Computed values

Q: What does MACE-MPA-0 (machine-learned potential) give for tetragonal Pb2SSe (space group P4/mmm) (uniaxial ε_[001] = +2%, ε_⊥ = 0)?
A: The lowest ω_opt(Γ) (< 0 if imaginary) is -64.78 cm⁻¹.

Task: estimate the PBE0@PBE result for smithsonite (ZnCO3) (space group R-3c) (at a pressure of 5 GPa).
Answer: theoretical E_gap 6.77 eV

Task: estimate the optB88-vdW result for trigonal Ti2NbN3 (space group P-3m1) (remark: doubtful: it includes the strain energy of another functional's geometry).
Answer: formation energy from the elements -1.74 eV per atom

Task: estimate the DFT (PBE) result for orthorhombic TaNbAsP (space group Imm2) (biaxially strained by -1% in the (001) plane).
Answer: lattice constant a 3.341 Å, lattice parameter b 3.398 Å, lattice parameter c 11.70 Å, density 9.495 g/cc, average nearest-neighbor distance ⟨d_NN⟩ 2.552 Å and shortest As–X distance (X in the first shell) 2.597 Å

Q: What does DFT (PBE) give for orthorhombic AgCu2Sn (space group Pmmn)?
A: The average volume per atom is 16.3 Å^3/atom.

Q: What does DFT (PBE) give for orthorhombic PbSrTi2O6 (space group Amm2) (remark: doubtful)?
A: The hole effective mass (harmonic mean over directions) is 1.425 mₑ.

In the lab, unstrained CdTe (zincblende, F-43m) shows a band gap of 1.56 eV (300 K).
Q: What does PBE+D3(BJ) give for zinc-blende CdTe (sheared by +1.5% between the [110] and [001] axes)?
A: The theoretical E_gap is 0.71 eV.

Task: estimate the PET-OMat-S (machine-learned potential) result for monoclinic In5BSbPAs4 (space group Pm) (remark: without LO-TO splitting).
Answer: ω_max(Γ) 557 cm⁻¹

Q: What does r2SCAN meta-GGA give for monoclinic LuZrPtAu3 (space group Cm) (at a pressure of 16 GPa)?
A: The DOS at E_F is 0.318 states/eV per atom.

Q: What does PET-OMAD-S (machine-learned potential) give for trigonal In2GaN3 (space group P3m1)?
A: The average volume per atom is 14.1 Å^3/atom.

Task: estimate the DFT (PBE) result for monoclinic Ti4Si3Ge (space group C2/m).
Answer: theoretical E_gap 0.00 eV

Q: What does HSE06+D3(BJ) give for a sheet of In2Te3 (on the lattice of Sb2Te3)?
A: The valence band maximum below the vacuum level is 5.31 eV.

Q: What does SevenNet-0 (machine-learned potential) give for trigonal PtZnSn2 (space group P-3m1)?
A: The lowest ω_opt(Γ) (< 0 if imaginary) is 57.00 cm⁻¹.

Q: What does GW (G0W0@PBE) give for tetragonal CsMgBi (space group P4/nmm)?
A: The theoretical direct gap E_g,dir is 1.080 eV.

Q: What does r2SCAN meta-GGA give for monoclinic In5PAs4 (space group Cm)?
A: The density is 5.381 g/cc, the average nearest-neighbor distance ⟨d_NN⟩ is 2.612 Å, the lattice constant a is 14.23 Å, the lattice parameter b is 4.293 Å, the lattice parameter c is 10.51 Å and the conventional unit-cell parameter β is 119.5 °.

Experimentally, Fe3Sn (P63/mmc) has a volume of 13.98 Å³/atom (diffraction).
Q: What does DFT (PBEsol) give for hexagonal Fe3Sn (space group P63/mmc)?
A: The average volume per atom is 13.2 Å^3/atom.

In experiments on TlInTe2 (I4/mcm), the volume is 32.28 Å³/atom (diffraction).
Q: What does DFT-LDA give for TlSe-type TlInTe2?
A: The average volume per atom is 30.3 Å^3/atom.

Task: estimate the MACE-MPA-0 (machine-learned potential) result for trigonal Cu2AsCl (space group P3m1) (+2% equibiaxial strain in (0001), other strain components zero).
Answer: E_strained − E_unstrained 4.272 meV atom⁻¹ and average in-plane stress (tensile positive) 1.839 GPa

In the lab, unstrained InGaP2 (alloy, F-43m) shows a highest zone-centre phonon of 372 cm⁻¹ (infrared transmission).
Task: estimate the GFN1-xTB (tight binding) result for InGaP2 (space group P3m1) (-0.8% biaxial strain in the (0001) plane) (remark: without LO-TO splitting).
Answer: ω_max(Γ) 345 cm⁻¹

Q: What does rev-vdW-DF2 give for TaMo3S8 (space group P-6m2)?
A: The average volume per atom is 18.2 Å^3/atom.

Task: estimate the SevenNet-0 (machine-learned potential) result for monoclinic SnSi3O8 (space group C2) (remark: without LO-TO splitting).
Answer: ω_max(Γ) 1144 cm⁻¹

In experiments on MgF2 (P42/mnm), the band gap is 12.2 eV.
Q: What does r2SCAN meta-GGA give for rutile MgF2 (space group P42/mnm)?
A: The theoretical E_gap is 8.11 eV.

Task: estimate the DFT (PBE) result for a two-dimensional (2D) nanosheet of Ge2PbC3 (+2.4% in-plane biaxial strain).
Answer: theoretical E_gap 0.00 eV

Measurements on Au (Fm-3m) find a C44 of 42 GPa (cubic, single crystal, 296.5 K).
Task: estimate the DFT (PBEsol) result for Au (space group Fm-3m).
Answer: second-order elastic constant C44 34.84 GPa